When monoclinic In$_{7}$YLa$_{24}$O$_{48}$ (space group Cm) is calculated with r2SCANh, the volume is 16.4 Å³ per atom.

We ran r2SCAN+rVV10 on triclinic Sn$_{7}$ZrBa$_{16}$S$_{32}$ (space group P1) and found that its volume is 28.8 Å³ per atom.

We ran DFT (r2SCAN) on hexagonal Sn$_{3}$Pt$_{2}$ (space group P6$_{3}$/mmc) and found that its volume is 21.6 Å³ per atom. Experimentally, Sn3Pt2 (P63/mmc) has a volume of 21.08 Å³/atom (diffraction).

When MgCu3 (space group Pmmn) is calculated with DFT (r2SCAN), the volume is 13.0 Å³ per atom.

When monoclinic Ga$_{2}$AgAsSe$_{2}$ (space group Cc) is calculated with r2SCAN+rVV10, the volume is 23.9 Å³ per atom.

We ran r2SCAN+U on Y2W2O7 (space group C2/m) and found that its volume is 12.4 Å³ per atom.

When ZrPtSi (space group Pnma) is calculated with DFT-PBEsol, the volume is 16.1 Å³ per atom. Experiment gives it a volume of 16.17 Å³/atom (295 K, diffraction).

When orthorhombic TlTeF$_{5}$ (space group Pnma) is calculated with r2SCAN+rVV10, the volume is 16.7 Å³ per atom. Measurements on TlTeF5 (Pnma) find a volume of 17.93 Å³/atom (diffraction).

When Tl24MgZn7Cl40 (space group I-4m2) is calculated with HSEsol, the volume is 27.4 Å³ per atom.

We ran r2SCAN+rVV10 on monoclinic CdAsP (space group C2) and found that its volume is 23.4 Å³ per atom.

When Sb3AsTe6 (space group P21/m) is calculated with r2SCAN+rVV10, the volume is 33.6 Å³ per atom.

When monoclinic ordered MgIn$_{0.25}$Al$_{0.75}$CrS$_{4}$ (space group P2/m) is calculated with hybrid DFT (HSE06), the volume is 19.2 Å³ per atom.

When triclinic tin(II) pyrophosphate is calculated with DFT (r2SCAN), the volume is 15.7 Å³ per atom. In experiments on it, the volume is 15.01 Å³/atom (93 K, diffraction).

When trigonal Ti$_{36}$O (space group P$\bar{3}$m1) (no spin) is calculated with DFT (r2SCAN), the volume is 16.9 Å³ per atom.

When cubic Ru$_{2}$Cd$_{2}$O$_{7}$ (space group Fd$\bar{3}$m) is calculated with DFT (r2SCAN), the volume is 11.8 Å³ per atom.

When monoclinic LuYO$_{4}$ (space group Cm) is calculated with r2SCAN+rVV10, the volume is 12.4 Å³ per atom.

When monoclinic Bi$_{11}$Sc$_{12}$O$_{48}$P (space group C2) is calculated with r2SCANh, the volume is 12.3 Å³ per atom.

We ran HSE06+D3 on tetragonal CdCuAgSiTe$_{4}$ (space group I$\bar{4}$) and found that its volume is 28.3 Å³ per atom.

When Bi3ErO6 (space group R-3, No. 148) is calculated with hybrid DFT (HSE06), the volume is 17.3 Å³ per atom.

When La4PtCu3 (space group Pmm2) is calculated with DFT (r2SCAN), the volume is 25.2 Å³ per atom.

When tetragonal NiCo$_{4}$Zr$_{5}$ (space group P4/mmm) is calculated with DFT (r2SCAN), the volume is 16.5 Å³ per atom.

When monoclinic MgCaSrSi$_{2}$O$_{7}$ (space group P2$_{1}$) is calculated with r2SCAN+rVV10, the volume is 13.1 Å³ per atom.

When orthorhombic Pb$_{3}$CoMn$_{2}$ (space group Cmmm) is calculated with DFT (r2SCAN), the volume is 22.0 Å³ per atom.

When trigonal Bi$_{2}$Hf (space group P$\bar{3}$m1) is calculated with r2SCAN+D4, the volume is 28.9 Å³ per atom.